First-principles data

## scheelite-type calcium tungsten oxide
HSE results
theoretical band gap: 5.7 eV

## MgGeO3 (magnesium metagermanate) (space group P2_1/m), +3.6% biaxial strain in the (001) plane, other dimensions held
HISS results
theoretical band gap: 6.0 eV
experiment: unstrained MgGeO3 (Pbca): optical gap = 5.68 eV (polycrystal, 295 K, diffuse reflectance)

## Ag2 Mg3 Sr1 (space group P6/mmm)
HSE12 results
theoretical band gap: 0.0 eV

## Al1 Ni1 Ru1 Ti1 (space group F-43m), on the lattice of TiFeNiAl
PBEsol+SOC results
theoretical band gap: 0.0 eV